First-principles data

Formula & Space group & System & Method & Result & experimental value \\
\hline
tetragonal AsIn$_2$Sb & P$\bar{4}$m2, tetragonal & - & GGA-PBE & theoretical density 5.367 g cm⁻³; mean nearest-neighbour distance 2.748 Å; a 4.534 Å; lattice parameter c 6.417 Å; ⟨d$_{NN}$⟩ (As site, 4-fold coordination) 2.717 Å & - \\
tetragonal Hg$_3$SeTe$_2$ & I$\bar{4}$m2, tetragonal & - & GGA-PBEsol & theoretical density 7.919 g cm⁻³; mean nearest-neighbour distance 2.752 Å; a 4.545 Å; ⟨d$_{NN}$⟩ (Hg site, 4-fold coordination) 2.771 Å & - \\
rhombohedral trinickel tellurate & R3, rhombohedral & AFM, alternating (10$\bar{1}$0) planes & r²SCAN & theoretical density 6.417 g cm⁻³; mean nearest-neighbour distance 1.970 Å & - \\
tetragonal B$_2$Ir$_3$Pt$_3$Ti$_2$ & P4mm, tetragonal & - & GGA-PBE & theoretical density 14.47 g cm⁻³; mean nearest-neighbour distance 2.196 Å; a 3.912 Å; lattice parameter c 9.597 Å; mean first-shell distance at the Ti site 2.949 Å & - \\
TiBr2 & P-3m1 & - & PBE+D3(BJ) & theoretical density 5.094 g cm⁻³; mean nearest-neighbour distance 2.614 Å; a 3.450 Å; lattice parameter c 6.567 Å; ⟨d$_{NN}$⟩ (Br site, 3-fold coordination) 2.614 Å & density 4.66 g/cm³ (CdI2 type, X-ray diffraction), a = 3.63 Å \\
rhombohedral GeN$_2$Sn & R3m, rhombohedral & - & GGA-PBEsol & theoretical density 5.528 g cm⁻³; mean nearest-neighbour distance 1.949 Å; a 3.161 Å; lattice parameter c 22.84 Å; ⟨d$_{NN}$⟩ (Sn site, 4-fold coordination) 2.424 Å & - \\
orthorhombic AlAsGaN & I2$_1$2$_1$2$_1$, orthorhombic & - & GGA-PBEsol & theoretical density 4.878 g cm⁻³; mean nearest-neighbour distance 2.072 Å; a 5.073 Å; lattice constant b 5.097 Å; lattice parameter c 9.777 Å; ⟨d$_{NN}$⟩ (Al site, 2-fold coordination) 1.927 Å & - \\
PtNiCo2 & P4mm & - & GGA-PBEsol & theoretical density 13.13 g cm⁻³; mean nearest-neighbour distance 2.438 Å; a 2.929 Å; lattice parameter c 5.476 Å; ⟨d$_{NN}$⟩ (Co site, 10-fold coordination) 2.497 Å & - \\
rhombohedral H$_2$NbO$_6$Ta & R$\bar{3}$, rhombohedral & - & GGA-PBE & theoretical density 6.801 g cm⁻³; mean nearest-neighbour distance 1.575 Å; a 4.674 Å; lattice parameter c 14.40 Å; ⟨d$_{NN}$⟩ (H site, 3-fold coordination) 1.468 Å & - \\
RuIr3Ni2Si3 & P3m1 & - & r²SCAN & theoretical density 11.40 g cm⁻³; mean nearest-neighbour distance 2.357 Å; a 3.851 Å; lattice parameter c 9.975 Å; ⟨d$_{NN}$⟩ (Ru site, 8-fold coordination) 2.527 Å & - \\
tetragonal Cd$_4$SSe$_2$Te & P4mm, tetragonal & - & rev-vdW-DF2 & theoretical density 6.630 g cm⁻³; mean nearest-neighbour distance 2.753 Å; a 4.041 Å; lattice parameter c 11.77 Å; mean first-shell distance at the Cd site 2.812 Å & - \\
BaCaHf2O6 & Pm & - & GGA-PBEsol & theoretical density 7.475 g cm⁻³; mean nearest-neighbour distance 2.149 Å; a 4.144 Å; lattice constant b 5.814 Å; lattice parameter c 5.813 Å; ∠(a, c) of the conventional cell 90.60 ° & - \\
Eu2HgAl & Fm-3m & - & GGA-PBE & theoretical density 7.773 g cm⁻³; mean nearest-neighbour distance 3.328 Å; a 7.687 Å; ⟨d$_{NN}$⟩ (Al site, 8-fold coordination) 3.328 Å & - \\
NaCuBr2 & R-3m & - & r²SCAN & theoretical density 4.587 g cm⁻³; mean nearest-neighbour distance 2.766 Å; a 3.979 Å; lattice parameter c 19.51 Å; ⟨d$_{NN}$⟩ (Cu site, 6-fold coordination) 2.714 Å & - \\
W3NbO8 & P2/m & - & GGA-PBE & theoretical density 9.353 g cm⁻³; mean nearest-neighbour distance 1.989 Å; a 4.999 Å; lattice constant b 2.743 Å; lattice parameter c 10.00 Å; ∠(a, c) of the conventional cell 90.21 ° & - \\
tetragonal KO$_6$ScSn$_2$ & P4/mmm, tetragonal & - & GGA-PBE & theoretical density 5.287 g cm⁻³; mean nearest-neighbour distance 2.169 Å; a 4.022 Å; lattice parameter c 8.107 Å; ⟨d$_{NN}$⟩ (Sn site, 6-fold coordination) 2.039 Å & - \\